[PBEsol] tetragonal sodium rhodium palladium antimonide (NaRhPdSb) (P4/nmm, No. 129): bulk elastic modulus = 117 GPa
[r²SCAN+rVV10] trigonal indium sesquiselenide (P-3m1, No. 164): bulk elastic modulus = 35 GPa; vs experiment: In2Se3 (beta' (monoclinic, layered), C2/m): bulk modulus = 41.7 GPa (powder, synchrotron XRD in diamond anvil cell)
[r²SCAN+U] triclinic calcium manganese tungsten oxide (Ca3Mn2W2O12) (P1, No. 1): bulk elastic modulus = 143 GPa
[r²SCAN+rVV10] rhombohedral thallium indium sulfide (TlIn7S8) (R3m, No. 160): bulk elastic modulus = 31 GPa